| Compound | Symmetry | System | Method | Remark | Result | experimental value |
|---|---|---|---|---|---|---|
| RbBe2BO3F2 | R32 | - | r2SCAN+D3(BJ) | - | volume per atom 12 Å3/atom | volume 12.53 Å³/atom (293 K, diffraction) |
| CaCdF4 | P4/mmm | +0.8% biaxial strain in the (100) plane | PET-OMAD-S+D3(BJ) (machine-learned potential) | - | total energy per atom referenced to zero strain 0.738 meV atom⁻¹; ⟨σ_∥⟩ (tension positive) 1.125 GPa | - |
| ordered Sn0.5Ge0.5S | - | two-dimensional (2D) nanosheet, +0.75% uniaxial strain in its plane, at right angles to a shortest lattice vector | DFT (LDA) | - | conduction band minimum below the vacuum level 4.2 eV | - |
| ordered Mg0.4Zn0.6S | R3m | - | DFT (LDA) | - | enthalpy of formation -1.1 eV/atom | - |
| Sb2TeSe | P3m1 | - | PBE+D3(BJ) | - | G_H 28.07 GPa; E_Hill 69.47 GPa; stiffness matrix element C11 91.93 GPa; stiffness matrix element C12 23.18 GPa; stiffness matrix element C13 30.51 GPa; stiffness matrix element C33 54.06 GPa | - |
| TaV3O8 | Cmmm | - | DFT-PBEsol | - | volume per atom 10 Å3/atom | - |
| V2HfTa2C5 | Immm | -1.6% biaxial strain in the (010) plane | DFT-PBEsol | doubtful: the k-mesh, or the interpolation on it, may be too coarse | average DOS within approximately ±0.2 eV of the Fermi level 0.372 states/eV per atom | - |
| SnSi2O6 | C222 | +1.2% uniaxial strain along [010] | DFT-PBEsol | - | a-axis lattice constant 5.211 Å; unit cell dimension b 9.668 Å; c-axis length 5.834 Å; density 3.061 g/cm³; average nearest-neighbour interatomic distance 1.654 Å; minimum first-shell distance around Si 1.616 Å | - |
| Zr3GeO8 | C2/m | - | DFT-PBEsol | - | theoretical bandgap 2.2 eV | - |
| La3ScGe3 | P-6m2 | at 3 GPa | DFT-PBE | - | volume per atom 28 Å3/atom | - |
| zinc-blende GaN | F-43m | +1.5% uniaxial strain along [111], other dimensions held | MACE-MPA-0 (machine-learned potential) | without LO-TO splitting | highest-frequency Γ mode without LO–TO splitting 490 cm-1 | unstrained GaN (F-43m): highest zone-centre phonon 552 cm⁻¹ |
| Ag3AuI4 | P3m1 | - | PET-OMAD-S+D3(BJ) (machine-learned potential) | - | enthalpy of formation -0.3 eV/atom | - |
| NiCu | P4/nmm | - | DFT-PBEsol | - | average DOS within approximately ±0.2 eV of the Fermi level 1.074 states/eV per atom; Fermi-surface average of v_F 2.662 10⁵ m/s; spin polarisation in the vicinity of the Fermi level -57.46 %; largest local spin magnetic moment μ_spin 0.403 μB | - |
| orthorhombic SiS2 | Ibam | - | PBE+D3(BJ) | - | a-axis lattice constant 5.391 Å; unit cell dimension b 9.546 Å; c-axis length 5.520 Å; density 2.156 g/cm³; average nearest-neighbour interatomic distance 2.140 Å; minimum pair distance r_min around Si sites 2.140 Å | a = 5.564 Å (structure determination, on the paper's own axes), density 2.04 g/cm³ (orthorhombic) |
| Bi2Sb2Se3STe2 | Pm | - | HSE06@PBE | - | theoretical direct band gap 0.935 eV | - |
| NaMn2TlF7 | Imm2 | - | PBE+U | - | net magnetic moment μ 0.8 μB per atom | - |